With DFT (r2SCAN), we obtain for the (100) surface of SrPrCuSe3 (space group Pnma) a surface energy of 0.6 J/m2.
Calculations on Pd2Li2H (space group P4/mmm, tetragonal) with r2SCAN+rVV10 yield a formation energy of -0.4 eV/atom.
Calculations on TiNbSbO6 (space group P-1) with hybrid DFT (HSE06) yield a calculated least direct gap of 3.44 eV.
With r2SCAN+U, we obtain for neutral v(O) in NpLi4O5 (space group I4/m, tetragonal) (oxygen chemical potential at its upper limit) a formation energy of 4.0 eV.
Calculations on GeSiTe3 (space group P1, triclinic) with hybrid DFT (HSE06) yield a calculated least direct gap of 1.77 eV and a calculated band gap with spin-orbit coupling of 1.57 eV.
With DFT (r2SCAN), we obtain for β-MnO2 a largest atomic moment of 2.39 μB, a magnetisation of 0.00 T and a lead of parallel spins over the best other order of -59 meV per magnetic atom. Measurements on it find an ordered moment of 2.34 μB (for Mn).
With DFT (r2SCAN), we obtain for GdHO (space group F-43m, cubic) a largest atomic moment of 6.86 μB, a magnetisation of 0.00 T and a lead of parallel spins over the best other order of -6 meV per magnetic atom.
Calculations on the (010) facet of CaSbF5 (space group Cmcm, orthorhombic) with r2SCAN+rVV10 yield a surface energy of 0.6 J/m2.
With DFT (r2SCAN), we obtain for ErTiO3Cl (space group C2/m) a formation energy of -3.4 eV/atom.
With DFT (r2SCAN), we obtain for B1 LiF (spin-restricted) a calculated band gap of 10.3 eV. In experiments on LiF (Fm-3m), the band gap is 14.2 eV.
With r2SCAN+rVV10, we obtain for RbLi2PTe4 (space group I-42m) a formation energy of -0.7 eV/atom.
With r2SCAN+rVV10, we obtain for Nb2ZrZnO8 (space group P2, monoclinic) a net magnetic moment of 0.0 μB/atom.
Calculations on Sn3GeO5 (space group P2_1, monoclinic) with r2SCANh yield a volume of 16 Å³/atom.
With DFT (r2SCAN), we obtain for Ti4AgZn (space group P4/mmm) a formation energy of -0.1 eV/atom.
Calculations on the (021) facet of IrPmSi2 (space group Cmcm, orthorhombic) with DFT (r2SCAN) yield a work function of 3.1 eV.
With r2SCAN+rVV10, we obtain for the (211) surface of Ta2CrB2 (space group P4/mbm) (no spin) a surface energy of 4.1 J/m2.
With r2SCAN with the RPA's correction, we obtain for neutral v(Ru) in RuB (space group P-6m2, hexagonal) an energy of a vacancy of Ru with the RPA's correction of 3.85 eV.
With DFT (r2SCAN), we obtain for neutral v(O) in wolframite TaInO4 (oxygen chemical potential at its upper limit) a formation energy of 5.1 eV.
With DFT (r2SCAN), we obtain for the (001) facet of Zr3GeO8 (space group I-42m, tetragonal) (remark: on the second side of (001), next to O and Zr) a barrier to splitting adsorbed H2 in r2SCAN of 0.75 eV, a barrier to splitting gaseous H2 in r2SCAN of 0.639 eV, an energy of H2's fragments side by side in r2SCAN of 0.49 eV and a transition-state energy for splitting H2 in r2SCAN of 0.64 eV.
With hybrid DFT (HSE06), we obtain for AlZn2CuS4 (space group I-4, tetragonal) a formation energy of -1.0 eV/atom.
Calculations on BaGeTeO6 (space group P-6c2, hexagonal) with r2SCAN, of the electrons alone, at long wavelengths yield a birefringence of 0.109 and a refractive index of 1.804.
With DFT (r2SCAN), we obtain for the (20-21) facet of NiWP (space group P-62m, hexagonal) (spin-restricted) a work function of 4.5 eV.
Calculations on Sc3BO6 (space group Pnma, orthorhombic) with r2SCAN+rVV10 yield a net magnetic moment of 0.0 μB/atom.
Calculations on AlYTeO6 (space group P-31c, trigonal) with a learned potential, on slabs that it relaxed and DFT didn't yield a mean surface energy of the equilibrium shape, from slabs that a learned potential relaxed and DFT didn't of 1.55 J/m², a share of the equilibrium shape on its main form of face, from slabs that a learned potential relaxed and DFT didn't of 62 %, a flatness of the equilibrium shape, from slabs that a learned potential relaxed and DFT didn't of 1.01, an elongation of the equilibrium shape, from slabs that a learned potential relaxed and DFT didn't of 1 and a sphericity of the equilibrium shape, from slabs that a learned potential relaxed and DFT didn't of 0.937.